Simulation summary

Compound	Space group	Case	Method	Remark	Result	lab value
Mg2HgTe3	I-4m2	temperature: 900, bands: hse06, carriers: holes, doping: 19	AMSET without the carriers' screening of phonons (r²SCAN's bands fitted to HSE06's, with spin-orbit coupling)	-	hole mobility at 900 K (AMSET) 5 cm2/V·s; AMSET hole mobility along the second-best axis at 900 K 6 cm2/V·s; ratio of POP to total scattering rate for holes in the pristine crystal at T = 900 K 96 %; polar optical phonon scattering rate of holes in the pure crystal at 900 K 370.7 per ps; hole mobility at p = 10¹⁹ cm⁻³ and 900 K (AMSET) 5 cm2/V·s; p-type conductivity at p = 10¹⁹ cm⁻³ and 900 K (AMSET) 8 S/cm	-
rhombohedral Sc4Zr5 intermetallic	R-3m	-	r²SCAN	-	K_0 74 GPa	-
rhombohedral NaMgPdAgBiSb	R3m	-	r²SCAN+rVV10	-	633 nm reflectivity contrast between light polarizations 1 points; a* − b* 46	-
monoclinic beryllium aluminum hafnium nitride (BeAl2HfN4)	Pc	-	r²SCAN, from the elastic constants	-	longitudinal elastic wave velocity of the polycrystalline aggregate 7.16 km/s; polycrystalline transverse sound velocity 3.85 km/s; elastic Debye temperature 577 K	-
tetragonal FeCoPd2 intermetallic	P4/mmm	-	r²SCAN	-	V/N 13.4 Å3/atom	-
rhombohedral calcium aluminum oxide (CaAl2O4)	R3	-	r²SCAN	-	V/N 19.0 Å3/atom	CaAl2O4 (P21/c): volume = 12.76 Å³/atom (diffraction)
hexagonal BaAl2O4	P63	temperature: 600	Boltzmann equation in r²SCAN	-	mean fractional phonon linewidth at T = 600 K from r²SCAN Boltzmann transport calculations 12.60 %	-
monoclinic yttrium sulfide (Y2S3)	C2/m	-	HSE	-	computed smallest valence-to-conduction band separation at the same k-point 2.27 eV	Y2S3 (monoclinic, P21/m): band gap = 2.58 eV
NbMnFe2Co4	I4/mmm	-	r²SCAN	-	enthalpy of formation -0.13 eV/atom	-
monoclinic P4O6Se	P2_1/c	-	r²SCAN+rVV10	-	shear modulus 7 GPa; E 19 GPa	-
monoclinic In3AsSe3	Cm	-	r²SCAN+rVV10	-	shear modulus 17 GPa; E 43 GPa	-
orthorhombic SiTeS(100)	I2_12_12_1	-	r²SCAN+rVV10	-	surface energy γ 0.61 J/m2	-
Cu2SiO4	P42/mcm	-	r²SCAN+U	-	shear modulus 37 GPa; E 100 GPa	-
hexagonal calcium palladium silicide (Ca6PdSi2)	P-62m	-	r²SCAN+rVV10	-	enthalpy of formation -0.44 eV/atom	-
hexagonal Co5Ir intermetallic	P-62m	(0001) surface	r²SCAN	-	surface energy γ 2.20 J/m2	-
V3O7	C2/c	-	r²SCAN+U	-	shear modulus 50 GPa; E 125 GPa	-
hexagonal lithium hafnium vanadium nitride (Li2HfV6N9)	P6_3/mcm	-	r²SCAN	the magnetic order is undecided	net spin moment 0.00 μB per atom	-
orthorhombic InGe2P	Pmn2_1	-	r²SCAN+rVV10	-	static dielectric constant ε_0 15.2	-
hexagonal barium copper germanide (BaCuGe)	P6_3/mmc	(10-11) surface	GGA-PBEsol	-	surface energy γ 0.79 J/m2	-
cubic NiP2	Pa-3	temperature: 600, bands: hse06	Boltzmann transport at a constant relaxation time (r²SCAN's bands fitted to HSE06's, with spin-orbit coupling)	-	thermopower of the undoped material at 600 K 111 μV K⁻¹	-
MgHfGa2	P4/mmm	-	r²SCAN	-	ρ_ph(300 K) along the best-conducting direction (r2SCAN) 9.35 micro-ohm cm; resistivity anisotropy ρ_max/ρ_min (r2SCAN) 1.17; electrical resistivity due to phonon scattering at 77 K, calculated with Ziman's formula and the r2SCAN functional 1.75 micro-ohm cm; r2SCAN relative temperature coefficient of the electron-phonon resistivity, d(ln ρ)/dT, at 300 K 0.358 % per K; Drude relaxation time at 300 K (r2SCAN) 14.0 fs; intraband plasma energy at the r2SCAN level 5.80 eV	-
monoclinic Zn4In5RhV2O18	C2/m	-	HSE	-	enthalpy of formation -1.72 eV/atom	-
tetragonal hafnium telluride (Hf3Te2)	I4/mmm	-	r²SCAN+rVV10	-	net spin moment 0.00 μB per atom	-
trigonal magnesium aluminum silicide (MgAl2Si2)	P-3m1	(0001) surface	r²SCAN	-	surface energy γ 0.69 J/m2	-